Calculated properties

crystal & space group & system & theory & remark & result & experiment \\
\hline
CaCuZn$_2$Se$_4$ & I-42m, no. 121 & - & PBEsol & doubtful: the average over energy may be far from the value at the Fermi level itself, and can even change the other way & density of states within about 0.2 eV of the Fermi level 0.933 states/eV per atom & - \\
TiCo & Pm-3m, no. 221 & -2.4% axial strain in the [111] direction & r2SCAN & doubtful & largest spin moment on one atom 1.379 μB & - \\
Mo5Ge3 & I4/mcm & -1.5% uniaxial strain along [001] & PBEsol & - & density of states within about 0.4 eV of the Fermi level 0.652 states/eV per atom; energy relative to the unstrained cell 3.278 meV/atom; uniaxial stress, positive in tension -4.836 GPa & - \\
rhodium & Fm-3m, no. 225 & +2.4% axial strain in the [111] direction & WC & - & calculated band gap 0.00 eV & unstrained Rh (Fm-3m): band gap 0 eV (a metal, no gap) \\
Co$_4$PtFe$_4$ & I4/mmm, no. 139 & - & PBEsol & - & density 10.62 g/cm³; mean distance to the nearest neighbour 2.443 Å; lattice constant a 7.585 Å; lattice constant c 3.556 Å; mean distance from the Fe site to its 12 nearest neighbours 2.534 Å & - \\
NbAg$_2$ & P6/mmm, no. 191 & - & OFR2 & - & volume 16.7 Å³/atom & - \\
MnCu$_4$ZnAlGa & P4/mmm, no. 123 & - & MACE-MPA-0 (machine-learned potential) & - & shear modulus (Hill average) 29.26 GPa; Young's modulus (Hill average) 80.71 GPa; elastic constant C11 171.8 GPa; elastic constant C12 51.94 GPa; elastic constant C13 115.9 GPa; elastic constant C33 124.3 GPa & - \\
Ag3P11 & Cm & - & HSE06 & - & volume 20.6 Å³/atom & volume 20.31 Å³/atom (diffraction) \\
TaAlGe & Cmcm & - & PET-OMat-S (machine-learned potential) & - & bulk modulus 140 GPa & - \\
In3Te2S2 & C2/m & - & r2SCAN & doubtful: it includes the strain energy of another functional's geometry & energy of formation -0.51 eV/atom & - \\
CaMgZn$_2$Se$_4$ & P1, no. 1 & - & PBEsol & - & mean electron mass 0.17 m_e & - \\
SnGe3C10 & R3m & - & r2SCAN & - & calculated band gap 0.00 eV & - \\
4Hc-tantalum diselenide & P6$_3$mc, no. 186 & -0.5% biaxial strain parallel to (0001) & rev-vdW-DF2 & - & density of states within about 0.4 eV of the Fermi level 0.672 states/eV per atom; energy relative to the unstrained cell 0.687 meV/atom; mean in-plane stress, positive in tension -1.040 GPa & - \\
W6Cu7 & R-3m & - & PET-OMat-S (machine-learned potential) & - & energy of formation 0.27 eV/atom & - \\
Cd8Pb & I4/mmm & - & r²SCAN+SOC & - & calculated band gap 0.00 eV & - \\
C$_4$H$_{12}$Br$_4$FeN & F-43m, no. 216 & - & rVV10 & - & volume 14.7 Å³/atom & - \\